Calculated properties

We ran DFT-r2SCAN on Ca2BiF [Cmcm] and found that its volume is 25.2 Å³/atom.
We ran r²SCAN+rVV10 on La2(CN2)NCl [Cmmm] and found that its volume is 18.0 Å³/atom. In experiments on it, the volume is 18.23 Å³/atom (293 K, diffraction).
When SrCuF$_{4}$ [I4/mcm] is calculated with DFT-r2SCAN, the volume is 14.1 Å³/atom. As measured, it has a volume of 14.16 Å³/atom (diffraction).
We ran DFT-HSE06 on AuSe2 [P21/m] and found that its volume is 25.0 Å³/atom.
We ran DFT-r2SCAN on Hf$_{2}$TiN [Immm] and found that its volume is 16.2 Å³/atom.
We ran DFT-r2SCAN on TaAlGe [Fdd2] and found that its volume is 16.0 Å³/atom.
When Cd4BeS5 [I-4] is calculated with r²SCAN+rVV10, the volume is 22.4 Å³/atom.
We ran r²SCANh on LiNb$_{8}$O$_{10}$ [I4$_{1}$/amd] and found that its volume is 12.3 Å³/atom.
We ran r²SCANh on Ca2Ge3O8 [C2/m] and found that its volume is 11.5 Å³/atom.
We ran DFT-r2SCAN on Cu$_{2}$MnS$_{3}$ [Fdd2] and found that its volume is 18.2 Å³/atom.
We ran DFT-r2SCAN on Pd$_{5}$CuP [P4/mmm] and found that its volume is 14.5 Å³/atom.
When In8Sb7As [F-43m] is calculated with DFT-r2SCAN, the volume is 34.4 Å³/atom.
When La$_{2}$LuSe$_{3}$ [P$\bar{3}$m1] is calculated with DFT-r2SCAN, the volume is 26.2 Å³/atom.
When ZrTi$_{3}$C$_{4}$ [Cmmm] is calculated with DFT-r2SCAN, the volume is 10.9 Å³/atom.
When Ba3Pt2Zn2As4 [C2/m] is calculated with DFT-r2SCAN, the volume is 24.4 Å³/atom.
We ran DFT-r2SCAN on Mg$_{3}$Pt$_{5}$ [Cmmm] and found that its volume is 15.3 Å³/atom.